DFT results

Q: What does r2SCAN+rVV10 give for CaFeB [P4/nmm]?
A: The mean atomic volume is 17.6 Å³ per atom.

Task: estimate the r2SCAN+U result for MnZrO3 [R3c].
Answer: mean atomic volume 12.2 Å³ per atom

Task: estimate the r2SCAN+rVV10 result for CuFe4S4 [Pmm2].
Answer: mean atomic volume 17.0 Å³ per atom

Q: What does r2SCAN give for YZn2Ga2 [I4/mmm]?
A: The mean atomic volume is 17.9 Å³ per atom.

Task: estimate the r2SCAN result for NiF [I-4m2].
Answer: mean atomic volume 10.9 Å³ per atom

Task: estimate the r2SCAN result for Na2Fe3Cl8 [R-3m].
Answer: mean atomic volume 22.7 Å³ per atom

Q: What does r2SCAN+rVV10 give for VP2O7 [P2_1]?
A: The mean atomic volume is 12.3 Å³ per atom.
In experiments on it, the volume is 12.38 Å³/atom (diffraction).

Q: What does r2SCAN+rVV10 give for Rb2LiMgCl5 [P4/mmm]?
A: The mean atomic volume is 26.2 Å³ per atom.

Task: estimate the PBE result for BaCuBi [P6_3/mmc].
Answer: mean atomic volume 31.5 Å³ per atom
Measurements on BaCuBi (P63/mmc) find a volume of 30.43 Å³/atom (diffraction).

Q: What does r2SCAN give for Y2Co9Ni6Cu2 [P6_3/mmc]?
A: The mean atomic volume is 12.5 Å³ per atom.

Task: estimate the HSE06 result for Ca2Zr3O8 [R-3m].
Answer: mean atomic volume 14.4 Å³ per atom

Task: estimate the r2SCAN result for Zr5Sn3P [P6_3/mcm].
Answer: mean atomic volume 21.2 Å³ per atom